Calculations on Al8PAs5Sb2 (Cm) with r2SCAN+D3(BJ)-ATM yield a theoretical width of the largest electronic gap close to E_F of 1.205 eV and a theoretical HOMO-LUMO energy gap ΔE_HL of 1.205 eV.

With DFT-HSE06, we obtain for Fe substituting for Al in AgAlTe2 (I-42d) (25% Fe) a theoretical width of the largest electronic gap close to E_F of 0.926 eV, a theoretical HOMO-LUMO energy gap ΔE_HL of 0.926 eV, a total spin magnetic moment of the cell of 5 Bohr magnetons and a largest on-site spin moment of 3.853 Bohr magnetons. In experiments on undoped AgAlTe2 (I-42d), the band gap is 2.3 eV.

With DFT-HSE06, we obtain for Ti(As) (3-fold site) in arsenic(III) selenide (C2/m) (1 in 12) (remark: doubtful) a theoretical width of the largest electronic gap close to E_F of 1.068 eV. Measurements on undoped As2Se3 (amorphous) find an optical gap of 1.7 eV (optical absorption edge).

Calculations on a neutral F vacancy in HgMnF6 (R-3) (32-atom cell) with DFT-HSE06 yield a theoretical width of the largest electronic gap close to E_F of 3.008 eV, a theoretical HOMO-LUMO energy gap ΔE_HL of 3.008 eV, a total spin magnetic moment of the cell of 13 Bohr magnetons and a largest on-site spin moment of 3.719 Bohr magnetons.

With HSEsol, we obtain for hexagonal germanium oxide a theoretical width of the largest electronic gap close to E_F of 5.373 eV and a theoretical HOMO-LUMO energy gap ΔE_HL of 5.373 eV. As measured, it has a band gap of 6.6 eV (hexagonal, quartz type).

Calculations on neutral Mg(Ga) (4-fold site) in magnesium zinc gallium oxide (MgZnGa4O8) (C2/m) (28-atom cell) with DFT-HSE06 yield a theoretical width of the largest electronic gap close to E_F of 2.942 eV, a theoretical HOMO-LUMO energy gap ΔE_HL of 0.650 eV, a total spin magnetic moment of the cell of 1 Bohr magnetons and a largest on-site spin moment of 0.275 Bohr magnetons. In experiments on undoped Zn0.5Mg0.5Ga2O4 (alloy, spinel, Fd-3m), the optical gap is 4.75 eV (single crystal, pseudo-direct, optical absorption).

Calculations on Pb(Ge) in CdAg2GeS4 (Pna21) (1 in 4) with DFT-r2SCAN yield a theoretical width of the largest electronic gap close to E_F of 0.705 eV and a theoretical HOMO-LUMO energy gap ΔE_HL of 0.705 eV. Measurements on undoped CdAg2GeS4 (Pna21) find a band gap of 2.32 eV (UV/vis/NIR diffuse reflectance).

Calculations on vanadium incorporated on the cadmium sublattice in CdCu2SiS4 (Pmn21) (1 in 4) with DFT-PBEsol (remark: doubtful) yield a theoretical width of the largest electronic gap close to E_F of 0.263 eV. Experiment gives undoped CdCu2SiS4 (orthorhombic, Pmn21) a band gap of 2.45 eV.

With DFT-HSE06, we obtain for gallium aluminum phosphide (Ga2Al5P7) (Imm2) a theoretical width of the largest electronic gap close to E_F of 2.192 eV and a theoretical HOMO-LUMO energy gap ΔE_HL of 2.192 eV.

Calculations on Ba(Na) (12-fold site) in Na2Ge3P3 (P-1) (1 in 8) with DFT-HSE06 yield a theoretical width of the largest electronic gap close to E_F of 1.520 eV and a theoretical HOMO-LUMO energy gap ΔE_HL of 0.000 eV.

With DFT-r2SCAN, we obtain for Pb(In) in a sheet of InSbSe3 (1 in 4) a theoretical width of the largest electronic gap close to E_F of 0.499 eV and a theoretical HOMO-LUMO energy gap ΔE_HL of 0.000 eV.

Calculations on cesium vanadium oxide (Cs2V5O13) (I4mm) with DFT-HSE06 (remark: doubtful) yield a theoretical width of the largest electronic gap close to E_F of 2.209 eV.